Computed values

NbSe2Cl2 [C2/m, No. 12]
functional: r2SCAN+D3(BJ)-ATM+SOC
atomic volume: 24 Å³ per atom
measured: NbSe2Cl2 (P-1): volume 23.68 Å³/atom (diffraction)

Al6PAs2Sb3 [P3m1, No. 156], +0.75% biaxial strain in the (0001) plane
functional: DFT (PBEsol)
atomic volume: 26 Å³ per atom

NiPdIn2 [P4/mmm, No. 123]
functional: r2SCAN meta-GGA
atomic volume: 16 Å³ per atom

In2STe2 [I41md, No. 109]
functional: r2SCAN+D3(BJ)
atomic volume: 40 Å³ per atom